First-principles data

Task: estimate the DFT (LDA) result for vanadium(III) oxide bromide in Pmmn.
Answer: magnetization M 0.7 μB per atom

Q: What does LDA+U give for TiSiCO6 in P2?
A: The m_e* is 2.72 m₀.

Experiment gives MoP (P-6m2) a band gap of 0 eV (a metal, no gap).
Q: What does r2SCAN+rVV10 give for MoP in P-6m2?
A: The calculated band gap is 0.0 eV.

When CsPbCl3 (Pm-3m) is measured, the volume is 35.22 Å³/atom (diffraction).
Q: What does PET-OMAD-S+D3(BJ) (machine-learned potential) give for cubic cesium lead trichloride?
A: The volume per atom is 34 Å³ per atom.

Task: estimate the SevenNet-l3i5 (machine-learned potential) result for TaNbMoCo9 in R3m.
Answer: formation energy per atom -0.2 eV atom⁻¹

Task: estimate the DFT-PBE result for YSc2Al3N6 in C2.
Answer: calculated largest gap near E_F 0.894 eV and calculated energy of the lowest unoccupied state relative to the highest occupied state 0.894 eV

Q: What does DFT-r2SCAN give for B12P6As3BiSb2 in Pm?
A: The calculated largest gap near E_F is 0.681 eV and the calculated energy of the lowest unoccupied state relative to the highest occupied state is 0.681 eV.

Q: What does GFN1-xTB (tight binding) give for Al2GaAs3 in Cc?
A: The polycrystalline shear modulus in the Voigt-Reuss-Hill approximation is 28.54 GPa, the Young's modulus (Voigt–Reuss–Hill average) is 74.46 GPa, the highest Γ-point phonon frequency of the simulation cell is 335.9 1/cm, the Poisson's ratio ν_H in the Hill approximation is 0.305, the Vickers hardness (empirical model) is 4.309 GPa and the polycrystalline longitudinal sound velocity is 4.859 km s⁻¹.

Task: estimate the DFT (LDA) result for HfSSe in C2/m (remark: doubtful: the gap is so narrow that the bands may be inverted).
Answer: m_e* 0.39 m₀

Task: estimate the DFT-r2SCAN result for MnFeB8 in P2/m (remark: doubtful).
Answer: density of states within about 0.2 eV of the Fermi energy 0.158 states/eV per atom and near-E_F spin polarization -26.17 %

Q: What does HSE06@PBE give for a two-dimensional crystal of CdGeCl6 in R3 (1 layer)?
A: The VBM depth below vacuum is 8.7 eV.

Task: estimate the DFT (LDA) result for the (100) facet of CoNiSi4 in P4/nmm (3.8 Å film).
Answer: WF 4.9 eV

Task: estimate the DFT-r2SCAN result for Hg substituting for Al in AlNbO4 in Pbcn (1 in 8).
Answer: cell parameter a 4.488 Å, lattice parameter b 11.50 Å, length of lattice vector c 4.805 Å, doped-site bond distance d_avg, averaged over the 6 nearest neighbours 2.188 Å and lattice volume change on a per-atom basis 2.967 %

Experiment gives bulk CuGaSe2 (I-42d) a band gap of 1.7 eV (experimental value quoted from Samanta).
Q: What does PW91 give for the (110) facet of chalcopyrite copper gallium selenide (7.9 Å film)?
A: The calculated direct gap E_g,dir is 1.164 eV.

Q: What does WC give for a sheet of MoTe2 in P21/m (2 layers)?
A: The density of states within about 0.2 eV of the Fermi energy is 0.318 states/eV per atom.

Task: estimate the DFT-PBEsol result for the (11-20) facet of In2Ga2AlP5 in R3m (7.9 Å film).
Answer: CBM depth below vacuum 4.2 eV